Calculated properties

hexagonal YZnPb (P63/mmc) by HSE06 => density of states N(E) averaged over approximately EF ± 0.4 eV 0.138 states/eV per atom
triclinic BiSe2 (P-1), at 1 GPa by rVV10 (remark: doubtful: the gap is so narrow that the bands may be inverted) => CBM effective mass 0.11 m_0
Ba2ScN4 (I4/mmm) by BLYP => density of states N(E) averaged over approximately EF ± 0.2 eV 1.056 states/eV per atom
tetragonal Sc2VAsO8 (I-4), ε = +2% along [001], all other strain components zero by PBEsol => CBM effective mass 3.34 m_0
LaCuSb2O7Cl (P4/mmm), at 3 GPa by HSE06 => computed band gap Eg 0.0 eV
triclinic C6H6N4O2 (P-1), at 2 GPa by r2SCAN+D3(BJ)-ATM => atomic volume 8 A^3/atom [measured: C6H6N4O2 (P-1) at ambient pressure: volume = 9.31 Å³/atom (153 K, diffraction)]
rhombohedral Sr2SiGeH12 (R-3m), +1.2% isotropic strain within the (0001) plane by SOGGA => atomic volume 10 A^3/atom
alpha-Mg, +2% isotropic strain within the (0001) plane by EAM (force field) => lowest q = 0 optical phonon frequency ν_opt (minus sign if imaginary) 156.6 cm⁻¹
trigonal SnTi3C2Se2 (P3m1), at 4 GPa by r2SCAN => a 3.284 Å, c-axis length 12.79 Å, mass density 6.177 g/cm3, mean nearest-neighbour distance 2.302 Å, shortest Sn–X distance (X in the first shell) 2.460 Å, maximum distance from Sn to its first-shell neighbors 2.460 Å
cubic CaVO3 (Pm-3m) by r2SCAN => mass density 4.254 g/cm3, mean nearest-neighbour distance 2.050 Å, a 3.786 Å, ⟨d⟩ from the Ca site to its 12 NNs 2.677 Å [measured: a = 3.76 Å (cubic perovskite); CaVO3 (perovskite type, Pnma): density = 4.291 g/cm³ (X-ray cell volume)]
orthorhombic RuCu5 (Cmmm), at 5 GPa by r2SCAN => bulk modulus 209 GPa
orthorhombic Sc2S3 (Fddd), -1.2% isotropic strain within the (001) plane by PBEsol => directionally averaged hole effective mass (harmonic mean) 0.446 m_0, ΔE vs. the undeformed cell 2.424 meV per atom, mean in-plane stress (negative in compression) -1.604 GPa
trigonal Fe9Al2Pt (P-3m1), at the lattice parameters of Fe9Al2In by r2SCAN => computed band gap Eg 0.0 eV
tetragonal RbKZrCl6 (I-4) by HLE16 (remark: doubtful) => directionally averaged hole effective mass (harmonic mean) 7.630 m_0
monoclinic Mg4CdSnS6 (P2/m), at the lattice parameters of Mg4CdZnS6 by HSE06 => mean nearest-neighbour distance 2.573 Å, ⟨d⟩ from the Sn site to its 6 NNs 2.760 Å
PtTe2 (P-3m1) by OFR2 => density of states N(E) averaged over approximately EF ± 0.2 eV 0.420 states/eV per atom, average vF 5.158 10⁵ m/s